Computed values

r2SCAN+rVV10 gives Cd3SnSe3Te (Amm2) a D(E) averaged from about 0.2 eV below to about 0.2 eV above EF of 0.138 states/eV per atom. DFT-r2SCAN predicts that Co5Al (P-62m) (-1% biaxial strain in the (0001) plane) has a D(E) averaged from about 0.2 eV below to about 0.2 eV above EF of 0.680 states/eV per atom, a spin polarization near EF of -58.05 % and a largest local spin magnetic moment μ_spin of 1.806 μ_B. DFT-PBEsol gives elemental silver (Im-3m, #229) a D(E) averaged from about 0.2 eV below to about 0.2 eV above EF of 0.280 states/eV per atom and a mean Fermi velocity ⟨vF⟩ of 13.75 10⁵ m/s. In experiments on SrRuO3 (perovskite, Pnma), the ordered moment is 1.4 μB (for Ru, neutron diffraction). DFT-HSE06 predicts that SRO (I4/mcm, #140) has a D(E) averaged from about 0.2 eV below to about 0.2 eV above EF of 0.180 states/eV per atom, a spin polarization near EF of -99.98 % and a largest local spin magnetic moment μ_spin of 1.132 μ_B. vdW-DF2 predicts that Ba2Ca2LiZn (Amm2) has a D(E) averaged from about 0.2 eV below to about 0.2 eV above EF of 1.019 states/eV per atom. r2SCAN+rVV10 gives MoN2Nb (R-3m, #166) a D(E) averaged from about 0.2 eV below to about 0.2 eV above EF of 0.673 states/eV per atom and a mean Fermi velocity ⟨vF⟩ of 5.237 10⁵ m/s. WC predicts that LaP2Sc (R-3m, #166) has a D(E) averaged from about 0.2 eV below to about 0.2 eV above EF of 0.145 states/eV per atom. DFT-PBEsol predicts that AgInSn (C2/m, #12) (-1% axial strain in the [001] direction) has a D(E) averaged from about 0.2 eV below to about 0.2 eV above EF of 0.449 states/eV per atom. TPSS gives L12 TiPt3 (Pm-3m) (-0.5% uniaxial strain along [001]) (remark: doubtful) a D(E) averaged from about 0.2 eV below to about 0.2 eV above EF of 0.474 states/eV per atom. DFT-r2SCAN predicts that RbRuS2 (C2/c, #15) (at a pressure of 6 GPa) (remark: doubtful: the average over energy may be far from the value at the Fermi level itself, and can even change the other way) has a D(E) averaged from about 0.2 eV below to about 0.2 eV above EF of 0.528 states/eV per atom. WC gives Al3LaPd4 (C2/m, #12) a D(E) averaged from about 0.2 eV below to about 0.2 eV above EF of 0.507 states/eV per atom. WC predicts that Al2Ga3N4P (R3m, #160) (+2.4% axial strain in the [0001] direction) has a D(E) averaged from about 0.2 eV below to about 0.2 eV above EF of 0.089 states/eV per atom. DFT-PBEsol gives Cr2Ru (Fd-3m) a D(E) averaged from about 0.2 eV below to about 0.2 eV above EF of 0.766 states/eV per atom. v2-sregTM gives cubic perovskite O3SrTa (+1.5% (110) biaxial strain) a D(E) averaged from about 0.2 eV below to about 0.2 eV above EF of 0.238 states/eV per atom. HSE12+SOC gives Au2AgSn (R3m) (on the lattice of Au2CuSn) a D(E) averaged from about 0.2 eV below to about 0.2 eV above EF of 0.240 states/eV per atom and a mean Fermi velocity ⟨vF⟩ of 12.71 10⁵ m/s. DFT-HSE06 predicts that Nb2VW (P4/mmm, #123) has a D(E) averaged from about 0.2 eV below to about 0.2 eV above EF of 1.038 states/eV per atom, a mean Fermi velocity ⟨vF⟩ of 5.633 10⁵ m/s, an elastic stiffness coefficient c11 of 294.9 GPa, an elastic stiffness coefficient c12 of 175.9 GPa, an elastic stiffness coefficient c13 of 174.1 GPa and an elastic stiffness coefficient c33 of 302.9 GPa. rev-vdW-DF2 gives ordered Hf0.25Zr0.75Si0.5Ge0.5 (Pm, #6) a D(E) averaged from about 0.2 eV below to about 0.2 eV above EF of 0.259 states/eV per atom. DFT-r2SCAN predicts that Pt3Fe4 (R3) has a D(E) averaged from about 0.2 eV below to about 0.2 eV above EF of 0.610 states/eV per atom, a spin polarization near EF of -53.91 %, a G_Hill of 33.49 GPa, a Hill-averaged Young's modulus of 95.23 GPa, an elastic stiffness coefficient c11 of 278.7 GPa and an elastic stiffness coefficient c12 of 214.0 GPa. DFT-HSE06 predicts that BaPtSi3 (I4mm, #107) has a D(E) averaged from about 0.2 eV below to about 0.2 eV above EF of 0.286 states/eV per atom. DFT-r2SCAN gives γ′-Co3Ti (-1.5% axial strain in the [111] direction) (remark: doubtful) a D(E) averaged from about 0.2 eV below to about 0.2 eV above EF of 0.831 states/eV per atom, a mean Fermi velocity ⟨vF⟩ of 2.819 10⁵ m/s, a spin polarization near EF of -92.01 %, a largest local spin magnetic moment μ_spin of 1.269 μ_B, a strain energy of 3.015 meV atom⁻¹ and a uniaxial stress (tension positive) of -5.244 GPa. DFT-PBEsol predicts that NiSb2W (P63/mmc, #194) has a D(E) averaged from about 0.2 eV below to about 0.2 eV above EF of 0.419 states/eV per atom, a G_Hill of 65.94 GPa, a Hill-averaged Young's modulus of 171.8 GPa, an elastic stiffness coefficient c11 of 190.6 GPa, an elastic stiffness coefficient c12 of 102.1 GPa and an elastic stiffness coefficient c13 of 126.3 GPa. DFT-r2SCAN gives GaY3Zn2 (P-3m1, #164) (+2.4% biaxial strain in (0001), no Poisson relaxation) a D(E) averaged from about 0.2 eV below to about 0.2 eV above EF of 0.734 states/eV per atom, a strain energy of 13.26 meV atom⁻¹ and a mean in-plane stress (negative in compression) of 3.699 GPa. HSE12 predicts that Mo3Ti4 (Cm, #8) (+2% biaxial strain in (010), no Poisson relaxation) has a D(E) averaged from about 0.2 eV below to about 0.2 eV above EF of 0.695 states/eV per atom. DFT-HSE06 predicts that InNZr2 (P63/mmc, #194) (+1.6% (0001) biaxial strain) has a D(E) averaged from about 0.2 eV below to about 0.2 eV above EF of 0.353 states/eV per atom and a mean in-plane stress (negative in compression) of 4.233 GPa. Experiment gives Co2FeSi (L2_1 full Heusler, Fm-3m) an ordered moment of 2.6 μB (for Fe, 300 K, XMCD at L2). DFT-r2SCAN predicts that Co2FeSi (P4/mmm, #123) has a D(E) averaged from about 0.2 eV below to about 0.2 eV above EF of 0.267 states/eV per atom, a mean Fermi velocity ⟨vF⟩ of 5.529 10⁵ m/s, a spin polarization near EF of 19.04 % and a largest local spin magnetic moment μ_spin of 3.059 μ_B. DFT (LDA) gives Au2Bi2Cu3Ni (Amm2, #38) a D(E) averaged from about 0.2 eV below to about 0.2 eV above EF of 0.419 states/eV per atom. PBEsol+SOC predicts that Cu3Pd5 (P4/mmm, #123) has a D(E) averaged from about 0.2 eV below to about 0.2 eV above EF of 1.104 states/eV per atom. DFT-r2SCAN gives Ge4La3Pd2 (C2/m, #12) (+0.5% axial strain in the [010] direction) a D(E) averaged from about 0.2 eV below to about 0.2 eV above EF of 0.507 states/eV per atom, a strain energy of 0.184 meV atom⁻¹ and a uniaxial stress (tension positive) of 0.428 GPa. DFT-r2SCAN gives Mo3Rh4Co (Cmm2) a D(E) averaged from about 0.2 eV below to about 0.2 eV above EF of 1.031 states/eV per atom, a G_Hill of 106.2 GPa, a Hill-averaged Young's modulus of 281.8 GPa, a VRH Poisson's ratio of 0.327, a speed of sound (longitudinal, polycrystalline) of 6.065 km/s and a transverse wave speed cT in a polycrystalline solid of 3.075 km/s. LDA (VWN) gives BiLuO2 (R-3m, #166) (+1.5% axial strain in the [0001] direction) a D(E) averaged from about 0.2 eV below to about 0.2 eV above EF of 0.134 states/eV per atom. PBEsol+SOC gives Bi2FeAlO6 (P4/mmm) a D(E) averaged from about 0.2 eV below to about 0.2 eV above EF of 0.442 states/eV per atom, a largest local spin magnetic moment μ_spin of 1.368 μ_B and a maximum magnitude of the site-projected orbital moment of 0.039 μ_B. vdW-DF-cx gives As4CaIr4La (P4/mmm, #123) (+4.5% (001) biaxial strain) (remark: doubtful) a D(E) averaged from about 0.2 eV below to about 0.2 eV above EF of 0.846 states/eV per atom.